Simulation summary

Compound	Symmetry	Case	experimental value	Method	Remark	Result
Bi2O3(SeO4)	P21/c	-	-	r2SCAN+rVV10	-	density 7.57 g/cm3; ΔE vs. competing phases 167 meV atom⁻¹; E_coh per atom 3.66 eV/atom
Ba2Sr4Cd3Mo3O18	P-3	-	-	r2SCAN+rVV10	-	electron density-of-states effective mass 6.29 m_e; density of states effective mass of holes m_dh 5.34 m_e; minimum energy separation to the next conduction band for states near the CBM 0.01 eV; effective electron mass m_n* in the direction of lowest mass 3.34 m_e; effective electron mass m_n* in the direction of largest mass 4.21 m_e; absolute CBM offset between spin channels 0.00 eV
La48Ni15N	Cm	-	-	DFT-r2SCAN	-	volume per atom 30.4 Å^3/atom
zirconium tetrachloride	P21/c	-	-	r2SCAN+rVV10	-	B_0 16 GPa
Ba11Ir4O24	I41/a	-	-	DFT-r2SCAN	-	B_0 90 GPa
ordered CaGe0.5Si0.5N2(100) surface	I-4	-	-	DFT-r2SCAN	-	ΔE_ads of undissociated H2 at the r²SCAN level -0.14 eV
bismuth niobate	Cc	-	-	DFT-r2SCAN	-	E_form -2.29 eV/atom
TbIr3B2(21-31) surface	P6/mmm	-	-	DFT-r2SCAN	-	surface energy γ 2.15 J/m2
Ti4Al3Si5	Amm2	(001) surface	-	DFT-r2SCAN	-	surface energy γ 1.55 J/m2
ordered Mg0.5Zn0.5O	Pna21	-	Mg0.5Zn0.5O (alloy, P63mc): band gap 4.5 eV (film)	DFT-HSE06	-	calculated bandgap 3.89 eV
Ta6In3C4(0001) surface	R3m	-	-	RPBE	-	RPBE adsorption energy of CO -0.01 eV
SrTh5Sb3	Pm	-	-	r2SCAN+rVV10	-	particle elongation (Gibbs–Wulff construction) 1.04; flatness of the equilibrium crystal shape 1.07; Wulff area ratio A_{hkl}/A_total for the dominant form 17 %; Wulff-shape surface energy Σγ_hkl A_hkl/ΣA_hkl 1.02 J/m2; formation energy of a 5-nanometer particle -0.373 eV/atom; sphericity of the equilibrium crystal shape 0.95
ZnZrSn5O13	C2/m	-	-	the study of doping limits (r2SCAN, against HSE06's band edges)	-	p-type Fermi level limit above E_v 1.62 eV; n-type pinning energy below the CBM -0.99 eV
iron trialuminide	P42/mnm	-	FeAl3 (monoclinic, C2/m): density 3.95 g/cm³	DFT-r2SCAN	-	density 3.73 g/cm3; ΔE vs. competing phases 19 meV atom⁻¹; E_coh per atom 4.07 eV/atom
ThRu2Si2(105) surface	I4/mmm	-	-	DFT-r2SCAN	-	electron work function 3.63 eV
CaCd2ZnTe4	I-4	-	-	HSE06+D3	-	magnetization M 0.00 Bohr magnetons per atom
BaPb2As2	R-3m	-	-	DFT-HSE06	-	calculated bandgap 0.10 eV
Na2BeI4	I-42m	-	-	DFT-HSE06	-	calculated direct band gap 5.05 eV
silver metaborate(110) surface	Cc	-	-	DFT-r2SCAN	-	surface energy γ 0.39 J/m2
BiTcO5	P-1	-	-	DFT-r2SCAN	-	calculated bandgap 2.27 eV
Hf8C3N4	C2/m	-	-	DFT-HSE06	-	calculated bandgap 0.00 eV
Co13Ni3(001) surface	Amm2	-	-	DFT-r2SCAN	-	surface energy γ 2.41 J/m2
ordered Ba0.5Sr0.5Zr0.5Ti0.5N2(110) surface	P4mm	-	-	DFT-r2SCAN	-	surface energy γ 1.31 J/m2
Pb2ZnSi2O7	P42/mnm	-	-	DFT-r2SCAN	without LO-TO splitting	highest Γ-point phonon frequency 1039 cm⁻¹
Ba2BiZnO6	Fm-3m	neutral vacant O site, O-rich conditions	-	DFT-r2SCAN	-	defect formation energy -0.50 eV
NiZrTe	P-3m1	-	-	DFT-r2SCAN	-	magnetization M 0.00 Bohr magnetons per atom
FeRh3Al4	P4/mmm	-	-	DFT-r2SCAN	-	density 7.58 g/cm3; ΔE vs. competing phases 13 meV atom⁻¹; E_coh per atom 5.34 eV/atom; D(E_F) 0.15 per eV per atom
MgGa2SnN4	P-421c	ion: Cu, by: interstitial, directions: 1	-	a search for hops corrected in HSE06 (with a learned potential, which alone relaxed some or all structures)	-	HSE06 diffusion barrier for interstitial copper along the most favourable path 1.79 eV
BaAu2SnSe4	P-421c	-	-	DFT-r2SCAN	-	B_0 30 GPa
VRe3N2	P-6m2	-	-	DFT-r2SCAN	-	volume per atom 11.0 Å^3/atom
Fe2Ga5N7(010) surface	Imm2	-	-	DFT-r2SCAN	may be polar	surface energy γ 1.82 J/m2
Bi2ZnTiMoO9	Cm	-	-	r2SCAN+rVV10	-	volume per atom 12.4 Å^3/atom